Calculated properties

GeSi4C4Sn (I-4, No. 82)
functional: LAK
remark: doubtful: it includes the strain energy of another functional's geometry
formation energy: 0.20 eV per atom

InGaPSb (Pmm2, No. 25), uniaxial [100] strain of +3%, laterally clamped
functional: r²SCAN
remark: without LO-TO splitting
highest zone-center phonon frequency: 307 cm⁻¹

Ca2SnSe2S (Imm2, No. 44), +1.5% (001) biaxial strain
functional: GGA-PBEsol
energy relative to the unstrained cell: 3.651 meV/atom
mean in-plane stress, positive in tension: 1.526 GPa

As2S3 (arsenic(III) sulfide) (Pnma, No. 62)
functional: vdW-DF2
volume: 25.3 Å³ per atom
experiment: As2S3 (P21/c): volume 23.38 Å³/atom (diffraction)

Ba2CrTaSO5 (I4mm, No. 107)
functional: SevenNet-0 (machine-learned potential)
remark: not the ground state; without LO-TO splitting
highest zone-center phonon frequency: 640 cm⁻¹

YTi2TaO8 (I-4m2, No. 119), cell parameters taken from LaTi2TaO8
functional: r2SCAN+D3(BJ)-ATM
calculated smallest direct gap: 3.108 eV

MgHgCdS3 (Imm2, No. 44)
functional: r2SCAN+D3(BJ)-ATM
mean electron effective mass: 0.17 electron masses

ZrSi3C4 (R3m, No. 160)
functional: GFN1-xTB (tight binding)
remark: without LO-TO splitting
highest zone-center phonon frequency: 823 cm⁻¹

perovskite potassium zinc fluoride (Pm-3m, No. 221), at 20 gigapascals
functional: GGA-PBEsol
calculated smallest direct gap: 7.043 eV

Sr2CdO3 (Immm, No. 71)
functional: GGA-PBEsol
lowest optical phonon at the zone centre (negative if imaginary): -143.8 cm⁻¹

NbCo2Cu (P4/mmm)
functional: SevenNet-0 (machine-learned potential)
remark: doubtful: it relaxed to a cell whose proportions differ from the given one's by over 8%
bulk modulus: 190 GPa

L12 MnNi3 (Pm-3m), +2% uniaxial strain along [001]
functional: TM
volume: 11.0 Å³ per atom
experiment: unstrained MnNi3 (Pm-3m): volume 11.60 Å³/atom (diffraction)

L10 NiFe (P4/mmm)
functional: optPBE-vdW
density of states within about 0.2 eV of the Fermi level: 0.645 states/eV per atom
mean Fermi velocity: 4.434 10⁵ m/s
spin polarisation near the Fermi level: -46.96 %
largest spin moment on one atom: 2.632 μB
experiment: NiFe (alloy, Fm-3m): ordered moment 2.6 μB (for Fe, neutron diffuse scattering)

MgCd7S8 (P3m1, No. 156)
functional: HSE
calculated band gap: 2.43 eV

PbCdSn2Te4 (Pmmm, No. 47)
functional: GGA-PBEsol
calculated band gap: 0.00 eV

ScTlSe2 (P63/mmc, No. 194), cell parameters taken from YTlSe2
functional: r²SCAN
calculated band gap: 1.03 eV